DFT results

Compound, Space group, System, Method, Remark, Highest optical phonon frequency at Γ [cm^-1], measured
Cu₂CN₂, I4/mmm, -2.25% biaxial strain parallel to (100), MACE-MPA-0 (machine-learned potential), without LO-TO splitting, 1933, -
PdMnF₄, Cmmm, -, MACE-MPA-0 (machine-learned potential), without LO-TO splitting, 393, -
NaCl-type barium sulfide, -, [110] axis strained uniaxially by -1%, AM05, without LO-TO splitting, 155, unstrained BaS (Fm-3m): highest zone-centre phonon 150 cm⁻¹ (infrared reflection TO mode)
ordered AlP₀.₈₇₅As₀.₁₂₅, Pmm2, -, GFN1-xTB (tight binding), without LO-TO splitting, 419, -
Al₂AgNi, R3̄m, -, MACE-MPA-0 (machine-learned potential), without LO-TO splitting, 269, -
ordered Mg₀.₅Zn₀.₅Te, P4̄m2, -, PBEsol, without LO-TO splitting, 275, -
ZrSi₃O₈, P2/m, -, PBE, without LO-TO splitting, 886, -
MoP, P-6m2, at 2.5 GPa, PBE, without LO-TO splitting, 405, "MoP (P-6m2) at ambient pressure: highest zone-centre phonon 409 cm⁻¹ (single crystal, Raman at room temperature)"
tin monoxide, -, ultrathin sheet, PET-OMat-S (machine-learned potential), without LO-TO splitting, 468, -
CsCl-type ZnY, -, -2% biaxial strain parallel to (111), PBE, without LO-TO splitting, 169, -
ruthenium diboride, Pmmn, -, PBE, without LO-TO splitting, 817, -
ordered In₀.₅Ga₀.₅N, P3m1, "[0001], [11̄00] shear strain component = +2.4%", GFN1-xTB (tight binding), without LO-TO splitting, 465, -
GeZn3O4, P3m1, -, MACE-MPA-0 (machine-learned potential), without LO-TO splitting, 538, -
MnPtNi2, Cmmm, -, PET-OMat-S (machine-learned potential), not the ground state; without LO-TO splitting, 263, -
ordered TiPtSi₀.₅Ge₀.₅, P4̄m2, [100] axis strained uniaxially by -2.4%, r2SCAN, without LO-TO splitting, 340, -
CaF2-type cobalt disilicide, -, "+1.6% biaxial strain in (110), no Poisson relaxation", PET-MAD-S 1.6 (machine-learned potential), without LO-TO splitting, 291, -
Al₄NiIr₂Mn, Cmmm, -, SevenNet-l3i5 (machine-learned potential), without LO-TO splitting, 408, -
sodium antimonite, P4mm, +1% biaxial strain parallel to (110), PBEsol, without LO-TO splitting, 425, -
BiTaC2, R3m, -, PET-OMat-S+D3(BJ) (machine-learned potential), without LO-TO splitting, 740, -
AlAgCoRu, F4̄3m, -, PBE, without LO-TO splitting, 266, -
Sn₄NiCo, R3̄m, -, PET-OMat-S (machine-learned potential), without LO-TO splitting, 181, -
Re6SiGeC2, P4/mmm, -, PET-OMat-S (machine-learned potential), without LO-TO splitting, 816, -
SnAl₂CdO₆, P3̄m1, -1.5% biaxial strain parallel to (0001), rev-vdW-DF2, without LO-TO splitting, 870, -
titanium dioxide, Fm3̄m, lattice fixed to that of HfO₂, PBEsol, without LO-TO splitting, 458, "unstrained TiO2 (rutile, P42/mnm): highest zone-centre phonon 826 cm⁻¹ (single crystal, B2g mode)"
AgNa₂SbBr₆, Fm3̄m, -, SevenNet-l3i5 (machine-learned potential), without LO-TO splitting, 171, -
B2Al5As5Sb2, R3m, -, PBEsol, without LO-TO splitting, 597, -
InGa2As3, I-4m2, +0.8% biaxial strain in the (001) plane, PBEsol, without LO-TO splitting, 247, -
yttrium dialuminide, Fd3̄m, -1% biaxial strain parallel to (001), PBE, without LO-TO splitting, 394, -
Nb₂AlAsS₄, P3̄m1, -, PET-OMat-S (machine-learned potential), without LO-TO splitting, 429, -
Mg3SSe2, P3m1, -, SevenNet-0 (machine-learned potential), without LO-TO splitting, 330, -
Tl₅Sb₄Bi, I4̄m2, -, PET-OMAD-S (machine-learned potential), without LO-TO splitting, 141, -
Al₂CoIr, Fm3̄m, -, PBEsol, without LO-TO splitting, 361, -